Crystal  Symmetry  expt.  Method  Volume [Å³ per atom]
thallium(I) molybdate (Tl$_2$MoO$_4$)  Fddd  Tl2MoO4 (P-3m1): volume 19.68 Å³/atom (350 K, diffraction)  r2SCAN  20.5
Li2ZrTeO6  R3  volume 10.69 Å³/atom (diffraction)  r2SCAN  10.7
Ba1 Sn1 Sr1  P4/nmm  -  r2SCAN+rVV10  41.9
B4 C1 Zr3  P6$_3$/mmc  -  r2SCAN  11.0
Ge1 Mg1 Te2  R$\bar{3}$m  -  r2SCAN+rVV10  26.5
Ba1 Be1 Sb2  P4/nmm  -  r2SCAN+rVV10  28.0
β-tin(II) pyrophosphate  -  volume 15.19 Å³/atom (293 K, diffraction)  r2SCAN  15.7
Cd4 Tm2 Zn3  C2/m  -  r2SCAN  19.7
Sc3Ir2Si3  Cmcm  -  r2SCAN  16.7
InTeI  P63mc  InTeI (P21/c): volume 38.96 Å³/atom (diffraction)  r2SCAN+rVV10  39.7
O1 Se1 Zr1  Pnma  -  r2SCAN  18.5
Mg3InSb3  P2/m  -  r2SCAN  31.3